First-principles data

Q: What does BEEF-vdW give for a neutral Al vacancy in Ti7Al (space group Fm-3m) (32-atom cell, Al-rich)?
A: The E_form is 3.37 eV.

Task: estimate the HSE06+D3 result for an ultrathin sheet of PtSSe (space group Pm) (1 layer).
Answer: calculated VBM–CBM gap 2.14 eV

Q: What does r2SCAN give for a (010)-oriented Cu₂SiS₃ surface (space group Fdd2) (11.0 Å film)?
A: The VBM depth below vacuum is 5.41 eV.

Task: estimate the PBEsol result for AgAu (space group Pmma).
Answer: ΔEf -0.05 eV/atom
As measured, Ag0.5Au0.5 (alloy, Fm-3m) has a formation enthalpy of -0.95 kcal/mol, or -0.0412 eV/atom (solid solution).

Task: estimate the HISS result for a (112̄0)-oriented Ag₃Pt surface (space group R3̄m) (5.6 Å film).
Answer: calculated VBM–CBM gap 0.00 eV

Q: What does r2SCAN give for a (100) thin film of Zn₄AgNi (about 13 Å thick ({001} on the underlying tetragonal axes), with Li for the outermost Zn)?
A: The density of states N(E) averaged over approximately EF ± 0.2 eV is 0.329 states/eV per atom.

Q: What does r2SCAN+SOC give for the (100) surface of SrCa2Pd2 (space group P4/mbm) (7.9 Å film) (remark: doubtful)?
A: The density of states N(E) averaged over approximately EF ± 0.2 eV is 0.388 states/eV per atom.

Task: estimate the HSE12 result for a (100)-oriented InSc₃N₄ surface (space group Pmmn) (8.0 Å film).
Answer: calculated smallest direct gap 0.749 eV

Q: What does mBEEF give for tungsten substituting for antimony (W_{Sb}) (5-fold site) in stibnite antimony sulfide (space group Pnma) (1 in 16)?
A: The calculated largest energy gap near the Fermi level is 0.612 eV and the calculated electronic gap between occupied and empty levels is 0.325 eV.
As measured, undoped Sb2S3 (stibnite, orthorhombic, Pnma) has a band gap of 1.71 eV (powder, UV-vis reflectance).

Task: estimate the r2SCAN result for nitrogen substituting for oxygen (N_{O}) (3-fold site) in Cu₂SrO₃ (space group Cmmm) (1 in 18).
Answer: ΔE_sub 3.64 eV

Q: What does rev-vdW-DF2 give for BiSbSTeSe (space group Cm)?
A: The hole conductivity effective mass (directional harmonic mean) is 0.282 m₀ and the excess enthalpy over a mechanical mixture of Cm BiSbSTe₂ and Cm BiSbSSe₂ is 11.36 meV per atom.

Task: estimate the r2SCAN result for ScTiNi4Al2 (space group P4/mmm).
Answer: length of lattice vector a 4.184 Å, unit-cell parameter c 5.957 Å, ρ 6.074 g cm⁻³, average nearest-neighbor distance 2.541 Å and mean bond length at the Sc site for 14-fold coordination 2.772 Å

Task: estimate the r2SCAN+D3(BJ) result for antimony substituting for tellurium (Sb_{Te}) (site 1 of 3) in Pt₂TiSe₃Te₃ (space group P3m1) (1 in 12).
Answer: spin polarisation near the Fermi level 31.96 %, net spin magnetisation per cell 1.402 Bohr magnetons and largest local spin magnetic moment μ_spin 0.413 Bohr magnetons

Task: estimate the PBEsol result for Zn₂Ge₂SbAs₃ (space group C2).
Answer: polycrystalline shear wave velocity 2.561 km s⁻¹ and θD from elastic constants 294.8 K

Q: What does PET-MAD-S 1.6 (machine-learned potential) give for silicon substituting for germanium (Si_{Ge}) in Pd₂LaGeSb (space group Cmme) (1 in 6)?
A: The ΔE_sub is -0.15 eV.

Task: estimate the PBEsol result for bismuth substituting for antimony (Bi_{Sb}) in PbFrSb (space group C2/m) (1 in 12).
Answer: density of states N(E) averaged over approximately EF ± 0.4 eV 0.225 states/eV per atom